Calculated properties

| compound | symmetry | system | theory | remark | result | expt. |
|---|---|---|---|---|---|---|
| InZn2Hf3 | P4/mmm, tetragonal | - | LAK | - | V/N 20 Å³/atom | - |
| PtPd2NiV8 | C2/m, monoclinic | - | HSE03 | - | V/N 13 Å³/atom | - |
| Li2SbTe | Amm2 | - | DFT-r2SCAN | - | density of states within about 0.2 eV of the Fermi energy 0.263 states/eV per atom; average Fermi velocity 11.14 10⁵ m/s; direction-averaged Drude plasma frequency 6.471 eV; direction-averaged ρλ 14.92 10⁻¹⁶ Ω m² | - |
| TaAuZn4 | P6/mmm | - | DFT-PBEsol | - | electrical resistivity at 300 K 25 μΩ cm | - |
| ZnMgSrN2 | I4mm, tetragonal | - | optB86b-vdW | - | V/N 16 Å³/atom | - |
| As4Se3 | R-3m | +0.75% uniaxial strain along [1-100] | r2SCAN+D3(BJ) | - | lowest zone-centre optic mode frequency (negative when imaginary) 23.56 1/cm | - |
| VYO4 | I41/amd, tetragonal | uniaxial strain ε = +0.5% along [001] | PET-OMAD-S (machine-learned potential) | - | average lattice thermal conductivity at 300 K 7.147 W/m·K; phonon thermal conductivity perpendicular to the c-axis at 300 K 5.872 W/m·K; κL along the c axis at 300 K 9.696 W/m·K; average lattice thermal conductivity of the isotopically pure crystal at 300 K 7.157 W/m·K | VYO4 (I41/amd): thermal conductivity 9.5 W/(m K) (single crystal, along c, undoped, approximate literature average); unstrained VYO4 (I41/amd): thermal conductivity 8.9 W/(m K) (in the basal plane, 295 K, quasi-one-dimensional flash method), thermal conductivity 12.1 W/(m K) (along c, 295 K, quasi-one-dimensional flash method) |
| SrO2 | Immm, orthorhombic | uniaxial strain ε = +1% along [100] | DFT-r2SCAN | - | energy relative to the unstrained structure 0.375 meV atom⁻¹; uniaxial stress (tension positive) 0.852 GPa | - |
| ordered ZnS0.8Se0.2 | I-4, tetragonal | - | DFT (LDA) | - | calculated lowest direct band-gap energy E_dir 1.873 eV | - |
| ordered AlP0.5As0.5 | R-3m, rhombohedral | - | GFN1-xTB (tight binding) | - | elastic constant C44 54.49 GPa; Poisson's ratio (Hill) 0.313; speed of sound (longitudinal, polycrystalline) 5.917 km/s; transverse sound velocity vt of the polycrystalline aggregate 3.088 km/s; Debye characteristic temperature from elastic data 401.3 K | - |
| TiMoSiGe3 | C2, monoclinic | (010) biaxial strain, ε = -2.25% | PET-MAD-S 1.6 (machine-learned potential) | without LO-TO splitting | top zone-centre optical mode 379 1/cm | - |
| AlAs | - | (110) biaxial strain, ε = +1.5% | GFN1-xTB (tight binding) | - | energy relative to the unstrained structure 3.608 meV atom⁻¹; average in-plane stress (tensile positive) 1.769 GPa | - |
| Au5Hf | P-62m, hexagonal | - | DFT-PBEsol | - | density of states within about 0.2 eV of the Fermi energy 0.501 states/eV per atom; Voigt–Reuss–Hill shear modulus 38.43 GPa; aggregate Young's modulus Y (VRH) 107.3 GPa; elastic constant C11 253.6 GPa; elastic constant C12 162.9 GPa; elastic constant C13 123.0 GPa | - |
| BeRb2Cs2AsP | R3m, rhombohedral | (0001) biaxial strain, ε = +2.25% | DFT-PBEsol | without LO-TO splitting | top zone-centre optical mode 809 1/cm | - |
| ZrTi5 | P-62m, hexagonal | keeping the Ti5Ta lattice | DFT-r2SCAN | - | calculated energy band gap 0.0 eV | - |
| Ga2O3 | R3m | - | DFT-r2SCAN | - | enthalpy of formation -2.0 eV atom⁻¹ | Ga2O3 (C2/m): formation enthalpy -1089 kJ/mol (298.15 K) |